Calculated properties

## MoSi7C8 (space group I-4m2)
LDA results
electronic DOS in a window of about ±0.4 eV centered on the Fermi energy: 0.266 states/eV per atom
maximum spin magnetic moment on a single atom: 0.000 Bohr magnetons

## Sr2Ca2SbBiO (space group I4mm)
SevenNet-l3i5+D3(BJ) (machine-learned potential) results
bulk elastic modulus: 47 GPa

## Hf2In4Ga (space group P4/mbm), neutral Ga interstitial, 28-atom cell
PBEsol results
electronic DOS in a window of about ±0.4 eV centered on the Fermi energy: 0.413 states/eV per atom

## Pb2SO4F2 (space group C2/c), (001) surface, 4.1 Å film
HSE06 results
specific surface energy: 0.2 J/m²

## TiMn4Sn (space group F-43m), Ti_{Mn}⁰ center, 24-atom cell, from the pure elements
SevenNet-l3i5 (machine-learned potential) results
energy of formation: 0.0 eV

## Mg4PtCu (space group I422)
r²SCAN results
electronic DOS in a window of about ±0.4 eV centered on the Fermi energy: 0.375 states/eV per atom

## (10-10)-oriented CaCu2Si surface (space group R-3m), 5.9 Å film
SCAN+rVV10 results
remark: doubtful: it includes the strain energy of another functional's geometry
specific surface energy: 1.6 J/m²

## LaPd4AlIn (space group I-4m2)
rSCAN results
remark: doubtful: it includes the strain energy of another functional's geometry
mixing enthalpy with respect to I4/mmm LaPd4In2 and I4/mmm LaPd4Al2: 14.5 meV per atom

## C15 uranium dialuminide, Sr_{U} center, 1 in 8
MACE-MPA-0 (machine-learned potential) results
ΔE_sub: 0.4 eV

## Co2AsO4Cl (space group P2_1/m), Si_{As} center, 1 in 4
PBEsol results
net μ_spin per cell: 25 Bohr magnetons
maximum spin magnetic moment on a single atom: 2.529 Bohr magnetons

## BaNiSe2O8 (space group R-3)
GAM results
maximum spin magnetic moment on a single atom: 1.587 Bohr magnetons

## (110)-oriented TiTcCoSn surface (space group F-43m), 4.3 Å film
PBEsol results
total magnetic moment per atom: 0.1 μB/atom

## ordered Cd0.5Zn0.5O (space group R3m), Cl_{O} center (next to 3 Cd and 1 Zn), 1 in 16
HSE06 results
calculated maximum bandgap in the neighbourhood of the Fermi energy: 1.145 eV
calculated HOMO-LUMO gap: 0.000 eV

## Ti5VRh6 (space group Immm), (001) surface, 12.1 Å film
HISS results
work function φ: 4.3 eV

## Ni5AsTe2, 2D sheet
PBEsol+DMFT results
long-time d-shell moment in the paramagnet (maximum over sites): 0.105 Bohr magnetons
largest instantaneous d-shell moment m_inst: 0.995 Bohr magnetons

## HfZrTiTe6 (space group Cm), 2D sheet, 2 layers
rev-vdW-DF2 results
electronic DOS in a window of about ±0.2 eV centered on the Fermi energy: 0.351 states/eV per atom

## NaBiTi2O6 (NBT) (space group P4mm), Sn_{Bi} center, 1 in 4
LDA results
net μ_spin per cell: 1 Bohr magnetons
maximum spin magnetic moment on a single atom: 0.592 Bohr magnetons

## Nb2WMoSe8 (space group P3m1), Bi substituting for Nb (site 1 of 2), 1 in 8
optB88-vdW results
electronic DOS in a window of about ±0.4 eV centered on the Fermi energy: 0.341 states/eV per atom

## TiSnS3Se, Vac_{S}⁰ center (site 4 of 6) in a sheet, 36-atom cell
PBEsol results
remark: doubtful: the moment doesn't fit the electron count, so bands are partly filled on this k-mesh
net μ_spin per cell: 1.479 Bohr magnetons
maximum spin magnetic moment on a single atom: 0.311 Bohr magnetons

## (010)-oriented NbCuSn surface (space group Pnma), 5.8 Å film
r²SCAN results
work function φ: 4.6 eV

## (100)-oriented ordered InP0.4As0.2Sb0.4 surface (space group Imm2), 4.4 Å film
r2SCAN+SOC results
remark: doubtful: it includes the strain energy of another functional's geometry
specific surface energy: 0.4 J/m²

## SrNiSi2 (space group R3m)
PBEsol results
lowest ω_opt(Γ) (< 0 if imaginary): 117.9 cm⁻¹

## (100)-oriented MgMo2Si2 surface (space group P4/mbm), 6.6 Å film
HSE06 results
calculated bandgap: 0.0 eV

## FeMoO4Cl (space group P4/nmm), 2D sheet, 1 layer
r2SCAN+rVV10 results
remark: not the ground state
maximum spin magnetic moment on a single atom: 4.020 Bohr magnetons

## (10-10)-oriented TiPdIn surface (space group P6_3/mmc), 4.0 Å film
r²SCAN results
mean distance to the closest neighbouring atom: 2.730 Å
vertical distance between the film's topmost and bottommost nuclei: 2.828 Å
shortest interatomic distance: 2.709 Å

## tetradymite (Bi2Te2S) (space group R-3m), Sb substituting for Bi, 1 in 14
HSE06+D3 results
a-axis length: 4.230 Å
unit-cell parameter c: 30.37 Å
average distance from the impurity site to the 6 nearest atoms: 2.976 Å
atomic volume change ΔΩ/Ω0: -0.230 %

## alpha-V2O5 (space group Pmmn), (100) surface, 7.1 Å film
LDA results
calculated smallest direct gap: 2.070 eV
experimental value: bulk V2O5 (Pmmn): smallest direct gap 2.3 eV (powder, diffuse reflectance)

## Ti3Mo2Al (space group P4/mmm)
r²SCAN results
a-axis length: 3.228 Å
unit-cell parameter c: 9.214 Å
crystallographic density Dx: 6.271 g/cc
mean distance to the closest neighbouring atom: 2.707 Å
shortest interatomic distance: 2.661 Å

## Ti2Bi (space group I4/mmm), Pb_{Bi} center, 1 in 10
HSE06 results
remark: doubtful: it includes the strain energy of another functional's geometry
ΔE_sub: 0.5 eV

## Hf7ZrC3N5 (space group P3m1)
optB88-vdW results
electronic DOS in a window of about ±0.4 eV centered on the Fermi energy: 0.271 states/eV per atom

## ZrAg2 (space group I4/mmm)
HSE06 results
electronic DOS in a window of about ±0.4 eV centered on the Fermi energy: 0.380 states/eV per atom

## CsICl6 (space group R-3m), Vac_{I}⁰ center, 32-atom cell
r²SCAN results
remark: doubtful: the cell's symmetry or starting geometry may have kept it from a lower structure
net μ_spin per cell: 5 Bohr magnetons
maximum spin magnetic moment on a single atom: 0.754 Bohr magnetons